DFT results

[r2SCAN] monoclinic Ni3PdSi4 [Pm, #6], +1.2% uniaxial strain along [001]: length of lattice vector a = 5.258 Å, lattice constant b = 3.320 Å, cell length c = 5.824 Å, ρ = 6.451 g/cm3, mean nearest-neighbour distance = 2.305 Å, minimum first-shell coordination distance d_min of Ni = 2.239 Å
[PBE] orthorhombic Al4GaIn2P7 [Imm2, #44], -0.5% biaxial strain in the (001) plane: length of lattice vector a = 3.957 Å, lattice constant b = 27.72 Å, cell length c = 5.662 Å, ρ = 3.338 g/cm3, mean nearest-neighbour distance = 2.403 Å, minimum first-shell coordination distance d_min of In = 2.532 Å
[PBE+D3(BJ)] trigonal Mo2W2S3Se5 [P3m1, #156], +0.75% biaxial strain in the (0001) plane: length of lattice vector a = 3.253 Å, cell length c = 24.90 Å, ρ = 7.647 g/cm3, mean nearest-neighbour distance = 2.474 Å, minimum first-shell coordination distance d_min of Mo = 2.414 Å, distance from molybdenum to the furthest atom in its first coordination sphere = 2.530 Å
[PBE] RhGe [Pm-3m]: length of lattice vector a = 3.078 Å, ρ = 9.993 g/cm3, mean nearest-neighbour distance = 2.666 Å, min. NN distance for Rh = 2.666 Å [observed: RhGe (orthorhombic, Pnma): density 9.7 g/cm³]
[PBEsol] BaPbTi2O6 [Pm], -0.5% biaxial strain in the (001) plane: length of lattice vector a = 3.923 Å, lattice constant b = 5.599 Å, cell length c = 5.690 Å, ρ = 7.125 g/cm3, mean nearest-neighbour distance = 2.028 Å, minimum first-shell coordination distance d_min of Pb = 2.473 Å
[PBEsol] SnGe6Si [Cm], -1.5% biaxial strain in the (001) plane: length of lattice vector a = 14.87 Å, lattice constant b = 4.001 Å, cell length c = 7.056 Å, ρ = 5.162 g/cm3, mean nearest-neighbour distance = 2.440 Å, minimum first-shell coordination distance d_min of Sn = 2.529 Å
[PBEsol] orthorhombic NiTiSi4 [F222, #22], at 10 GPa: length of lattice vector a = 4.539 Å, lattice constant b = 7.700 Å, cell length c = 8.412 Å, ρ = 4.945 g/cm3, mean nearest-neighbour distance = 2.472 Å, minimum first-shell coordination distance d_min of Si = 2.468 Å
[PBE] orthorhombic TaZrC2 [Pmm2, #25], +0.5% biaxial strain in the (010) plane: length of lattice vector a = 2.909 Å, lattice constant b = 3.142 Å, cell length c = 5.544 Å, ρ = 9.706 g/cm3, mean nearest-neighbour distance = 2.287 Å, minimum first-shell coordination distance d_min of Ta = 2.240 Å
[rev-vdW-DF2] trigonal Ga3B3N4P2 [P3m1, #156]: length of lattice vector a = 2.819 Å, cell length c = 20.79 Å, ρ = 4.174 g/cm3, mean nearest-neighbour distance = 1.879 Å
[PBEsol] monoclinic Co3PtPd2O6 [C2/m, #12]: length of lattice vector a = 11.88 Å, lattice constant b = 2.808 Å, cell length c = 8.777 Å, ρ = 9.341 g/cm3, mean nearest-neighbour distance = 1.909 Å, β (conventional cell) = 124.3 °
[PBEsol] HgPb2Sn [Cm]: length of lattice vector a = 6.053 Å, lattice constant b = 3.407 Å, cell length c = 10.79 Å, ρ = 11.08 g/cm3, mean nearest-neighbour distance = 3.194 Å, β (conventional cell) = 98.92 °
[PBE+U] hexagonal FeCsTe2O6 [P63mc, #186]: length of lattice vector a = 5.790 Å, cell length c = 13.23 Å
[PBEsol] CoCu [Cmmm], at 5 GPa: length of lattice vector a = 2.588 Å, lattice constant b = 3.998 Å, cell length c = 4.131 Å, ρ = 9.518 g/cm3, mean nearest-neighbour distance = 2.381 Å, minimum first-shell coordination distance d_min of Cu = 2.381 Å
[PBEsol] orthorhombic Re4Y2SiGeC2 [Amm2, #38], +0.8% biaxial strain in the (001) plane: length of lattice vector a = 7.373 Å, lattice constant b = 3.968 Å, cell length c = 10.75 Å, ρ = 11.06 g/cm3, mean nearest-neighbour distance = 2.206 Å, minimum first-shell coordination distance d_min of Ge = 2.525 Å
[PBE] trigonal SnSi5C4Ge2 [P3m1, #156]: length of lattice vector a = 3.409 Å, cell length c = 17.41 Å, ρ = 4.286 g/cm3, mean nearest-neighbour distance = 1.991 Å, minimum first-shell coordination distance d_min of Sn = 2.135 Å, distance from tin to the furthest atom in its first coordination sphere = 2.135 Å
[PBE] rhombohedral CoPtOSe [R3m, #160], -1.5% uniaxial strain along [11-20]: length of lattice vector a = 3.144 Å, cell length c = 20.04 Å, ρ = 10.25 g/cm3, mean nearest-neighbour distance = 2.073 Å, minimum first-shell coordination distance d_min of Co = 2.052 Å, distance from cobalt to the furthest atom in its first coordination sphere = 2.246 Å
[PBE+U] TlFeSn2O6 [P4mm]: length of lattice vector a = 5.420 Å, cell length c = 5.079 Å
[LDA] tetragonal AuMnSb [P4/nmm, #129]: length of lattice vector a = 4.576 Å, cell length c = 5.530 Å, ρ = 10.71 g/cm3, mean nearest-neighbour distance = 2.628 Å
[LDA] orthorhombic Al8Co3Ir5 [Amm2, #38], +2% biaxial strain in the (100) plane: length of lattice vector a = 2.880 Å, lattice constant b = 5.958 Å, cell length c = 23.70 Å, ρ = 11.06 g/cm3, mean nearest-neighbour distance = 2.517 Å, minimum first-shell coordination distance d_min of Co = 2.459 Å
[PBE] ε-V4Ag2O11, +1.5% uniaxial strain along [001]: length of lattice vector a = 15.62 Å, lattice constant b = 3.543 Å, cell length c = 9.717 Å, ρ = 4.620 g/cm3, mean nearest-neighbour distance = 1.795 Å, minimum first-shell coordination distance d_min of Ag = 2.330 Å [observed: V4Ag2O11 (C2/m): a = 15.48, b = 3.582, c = 9.537 Å (on the paper's own axes)]
[PBE] tetragonal Ni3Mn8Hf9 [I4/m, #87]: length of lattice vector a = 9.862 Å, cell length c = 6.344 Å
[rev-vdW-DF2] trigonal Si6C5Ge [P3m1, #156], at 4.5 GPa: length of lattice vector a = 3.035 Å, cell length c = 17.84 Å, ρ = 3.515 g/cm3, mean nearest-neighbour distance = 1.919 Å, minimum first-shell coordination distance d_min of C = 1.863 Å, distance from carbon to the furthest atom in its first coordination sphere = 1.898 Å
[PBE] TiCuAl4 [Amm2], +0.5% biaxial strain in the (001) plane: length of lattice vector a = 3.885 Å, lattice constant b = 3.962 Å, cell length c = 11.93 Å, ρ = 3.967 g/cm3, mean nearest-neighbour distance = 2.732 Å, minimum first-shell coordination distance d_min of Ti = 2.777 Å
[PBEsol] tetragonal Ni2YSi2 [I4/mmm, #139], +1% uniaxial strain along [001]: length of lattice vector a = 3.912 Å, cell length c = 9.537 Å, ρ = 5.971 g/cm3, mean nearest-neighbour distance = 2.429 Å, minimum first-shell coordination distance d_min of Y = 3.020 Å, distance from yttrium to the furthest atom in its first coordination sphere = 3.084 Å [observed: unstrained Ni2YSi2 (I4/mmm): a = 3.963, c = 9.544 Å (powder X-ray diffraction)]